{"compound": "HfPd", "space_group": "#51", "method": "DFT (PBEsol)", "electronic density of states near the Fermi level (within about 0.2 eV) [states/eV per atom]": 0.981, "average Fermi velocity [10⁵ m/s]": 3.974, "polarization-averaged intraband plasma energy [eV]": 5.419, "ρ × λ (directional average) [10⁻¹⁶ Ω m²]": 7.888}
{"compound": "LiNa3I4", "space_group": "#121", "method": "hybrid DFT (HSE06)", "computed electronic band gap [eV]": 4.88}
{"compound": "AgNi2Cu3", "space_group": "#191", "method": "DFT (r2SCAN)", "E_f [eV atom⁻¹]": 0.23}
{"compound": "Sr2AgSi", "space_group": "#38", "method": "MACE-MPA-0 (machine-learned potential)", "remark": "doubtful: it relaxed to a cell whose proportions differ from the given one's by over 8%", "E_f [eV atom⁻¹]": -0.32}
{"compound": "Cs5AuS2Se", "space_group": "P4/mmm", "method": "WC", "remark": "doubtful: it includes the strain energy of another functional's geometry", "E_f [eV atom⁻¹]": -0.90}
{"compound": "KLi2PS4", "space_group": "#121", "system": "on the lattice of KLi2AsS4", "method": "DFT (PBEsol)", "lowest Γ-point phonon frequency excluding acoustic modes (imaginary reported as negative) [1/cm]": 81.86, "mean electronic dielectric constant ε_∞": 4.154, "zero-frequency electronic refractive index (directional average)": 2.038, "n_e − n_o": 0.004}
{"compound": "Ta3Tl", "space_group": "P4/mmm", "method": "PET-OMAD-S (machine-learned potential)", "remark": "without LO-TO splitting", "ω_max(Γ) [1/cm]": 189}
{"compound": "Ba2SiS4", "space_group": "#11", "method": "PET-OMat-S (machine-learned potential)", "average volume per atom [A^3/atom]": 28.2}
{"compound": "Cu4Zn2SiGeS8", "space_group": "#6", "system": "on the lattice of Cu4Cd2SiGeS8", "method": "hybrid DFT (HSE06)", "computed electronic band gap [eV]": 1.87}
{"compound": "ZnIn2SiO6", "space_group": "R3", "method": "DFT (r2SCAN)", "remark": "without LO-TO splitting", "ω_max(Γ) [1/cm]": 712}
{"compound": "La5YSc2O12", "space_group": "#1", "method": "MACE-MPA-0 (machine-learned potential)", "G_H [GPa]": 47.36, "Hill Young's modulus E_H [GPa]": 125.4, "ω_max(Γ) of the simulation cell [1/cm]": 542.9, "alloy formation enthalpy from the R-3 parent compounds Y3ScO6 and La3ScO6 [meV per atom]": 6.646, "polycrystalline Poisson's ratio ν (Hill average)": 0.324, "longitudinal wave velocity of the polycrystalline aggregate [km s⁻¹]": 5.782}
{"compound": "Tl2PdCl3Br", "space_group": "#38", "method": "r2SCAN+SOC", "E_f [eV atom⁻¹]": -0.92}
{"compound": "V7Re", "space_group": "#139", "method": "DFT (PBEsol)", "remark": "without LO-TO splitting", "ω_max(Γ) [1/cm]": 298}
{"compound": "NiAgTe", "space_group": "#129", "method": "HISS", "remark": "without LO-TO splitting", "ω_max(Γ) [1/cm]": 191}
{"compound": "Ag3Pd5Ni2", "space_group": "Pm", "method": "EAM (force field)", "compression modulus [GPa]": 157}
{"compound": "CaLaCoGa", "space_group": "#216", "method": "hybrid DFT (HSE06)", "remark": "not the ground state", "computed electronic band gap [eV]": 0.00}
{"compound": "CaF2-type PtAl2", "method": "r2SCAN-L", "average volume per atom [A^3/atom]": 17.2, "experimental value": "volume 17.20 Å³/atom (diffraction)"}
{"compound": "PtSeO4", "space_group": "#82", "method": "DFT (PBEsol)", "lowest Γ-point phonon frequency excluding acoustic modes (imaginary reported as negative) [1/cm]": 168.5}
{"compound": "B3P2Sb", "space_group": "#115", "method": "PBE0+SOC", "computed electronic band gap [eV]": 1.41}
{"compound": "Ag2ZnPbTe4", "space_group": "#121", "method": "DFT (LDA)", "electronic density of states near the Fermi level (within about 0.2 eV) [states/eV per atom]": 0.314}
{"compound": "Ta2Al3Pb", "space_group": "Fmmm", "method": "DFT (PBEsol)", "E_f [eV atom⁻¹]": 0.19}
{"compound": "KLiCu2Br4", "space_group": "#23", "method": "DFT (LDA)", "computed direct gap E_g,dir [eV]": 2.622}
{"compound": "MoN2", "space_group": "P63/mmc", "system": "at 10 GPa", "method": "DD-RSH-CAM", "computed direct gap E_g,dir [eV]": 1.560}
{"compound": "TiMoCu", "space_group": "#129", "method": "PET-OMat-S (machine-learned potential)", "G_H [GPa]": 75.91, "Hill Young's modulus E_H [GPa]": 197.6, "C11 [GPa]": 262.4, "C12 [GPa]": 136.7, "C13 [GPa]": 107.2, "C33 [GPa]": 268.5}
{"compound": "MgHfCoGa", "space_group": "#216", "method": "DFT (PBEsol)", "E_f [eV atom⁻¹]": -0.23}
{"compound": "antifluorite Mg2Si", "system": "+2% biaxial strain in the (001) plane, other dimensions held", "method": "hybrid DFT (HSE06)", "average distance from each atom to its closest neighbor [Å]": 2.777, "min. Mg–1NN distance [Å]": 2.777, "distance from magnesium to the furthest atom in its first coordination sphere [Å]": 2.777}
{"compound": "LaIrAu", "space_group": "P-6m2", "method": "GAM", "remark": "doubtful: it relaxed to a cell whose proportions differ from the given one's by over 8%", "E_f [eV atom⁻¹]": -0.18}
{"compound": "BaAu2Ga2", "space_group": "#139", "method": "DFT (r2SCAN)", "average volume per atom [A^3/atom]": 23.2}
{"compound": "Y6C2NO3", "space_group": "#12", "system": "at 4 GPa", "method": "DFT (r2SCAN)", "average volume per atom [A^3/atom]": 14.5}
{"compound": "MAX-phase Ti2AlN", "system": "-2% uniaxial strain along [1-100]", "method": "DFT (LDA)", "average volume per atom [A^3/atom]": 12.4}
{"compound": "Ta2AuAl", "space_group": "P4/mmm", "method": "hybrid DFT (HSE06)", "θ_D from elastic constants [K]": 305.6}
{"compound": "TiGa", "space_group": "#123", "method": "DFT (PBEsol)", "average volume per atom [A^3/atom]": 16.6}